When bulk MgTe (β, wurtzite, P63mc) is measured, the band gap is 3.49 eV (direct). GGA-PBEsol predicts that the (10-10) surface of wurtzite MgTe (P63mc) (7.9 Å film) has a computed smallest direct gap of 2.483 eV. PBE+D3(BJ) gives the Ga_i[0] defect in Ga4TeSe2S (P3m1, #156) (48-atom cell) a maximum atomic displacement in the host lattice of 0.347 Å. HSE06@PBE predicts that an atomically thin sheet of PtSnS3Se (Pm, #6) (2 layers) has a computed E_gap of 1.70 eV. r²SCAN gives In5NP2As2 (Cm, #8) a lattice constant a of 7.120 Å, a unit-cell parameter b of 4.111 Å and a c of 17.02 Å. SevenNet-l3i5+D3(BJ) (machine-learned potential) gives In6TeSSe4 (Cm) a min. optical phonon freq. at Γ (imag. as negative) of 31.30 cm^-1. HSE03 gives GeSiN2O (Cm, #8) a computed E_gap of 4.75 eV. GGA-PBEsol gives BaN2 (barium diazenide) (C2/c, #15) a DOS within ~0.4 eV of E_F of 0.493 states/eV per atom. GGA-PBEsol predicts that Si3Sn2C (P321, #150) has a formation energy from the elements of 0.21 eV/atom. PW91 gives the H_i[0] defect in PdBaF4 (I4/mcm, #140) (24-atom cell, from the pure elements) a formation enthalpy of 0.17 eV. GGA-PBE predicts that the (001) facet of PdTe2 (palladium ditelluride) (Pa-3, #205) (13.5 Å film) has a surface energy σ of 0.23 J/m2. r²SCAN predicts that TiZrSi2Ge2 (P2, #3) has an average distance d_avg from Zr to the 10 nearest atoms of 2.813 Å. In experiments on bulk Sn3N4 (γ, spinel, Fd-3m), the band gap is 1.6 eV (direct, approximate). LAK gives beta-tin(IV) nitride(0001) (P63/m, #176) (3.5 Å film) a computed smallest direct gap of 1.567 eV. PET-OMat-S (machine-learned potential) predicts that VNbC (P3m1, #156) has an atomic volume of 12.6 Å³ per atom. Experiment gives bulk AlPt (cubic chiral B20 (FeSi type), P213) a band gap of 0 eV (metallic, no gap). GGA-PBE predicts that FeSi-type AlPt(001) (7.3 Å film) has a computed E_gap of 0.00 eV. LDA gives a neutral Al-on-Cu antisite in CoCuAl4 (P4/mmm) (24-atom cell) a DOS within ~0.4 eV of E_F of 0.444 states/eV per atom. As measured, TiGe2 (Fddd) has a volume of 15.97 Å³/atom (diffraction). r²SCAN predicts that C54 titanium digermanide (Fddd, #70) has an atomic volume of 15.8 Å³ per atom. revPBE gives PNbS4(100) (I-4, #82) (5.6 Å film) (remark: doubtful: it includes the strain energy of another functional's geometry) a surface energy σ of 0.04 J/m2. HSE06@PBE predicts that the Ge_Si[0] defect (site 2 of 2) in ordered Ge0.75Si0.25 (P3m1, #156) (32-atom cell) has a computed largest energy gap near the Fermi level of 0.755 eV and a computed ε(lowest unoccupied) − ε(highest occupied) of 0.755 eV. r²SCAN predicts that In6CuAg(110) (C2/m, #12) (11.7 Å film) has a work function of 4.09 eV. PET-OMat-S (machine-learned potential) predicts that RhRu(11-20) (R-3m, #166) (6.7 Å film) has a surface energy σ of 2.56 J/m2. r²SCAN predicts that a neutral Hf vacancy in BaSrHf2O6 (Cmmm) (30-atom cell, from the pure elements) has a formation enthalpy of 17.74 eV. revPBE+D3 predicts that the V_Al[0] defect in ordered Ga0.5Al0.5N (P3m1, #156) (36-atom cell) has a maximum local spin moment of 0.241 μ_B. GGA-PBE predicts that the (001) surface of PtGa (P213) (9.9 Å film) has a DOS within ~0.2 eV of E_F of 0.324 states/eV per atom. r²SCAN predicts that Bi2Ca(001) (Cmcm, #63) (9.1 Å film) has a work function of 3.69 eV.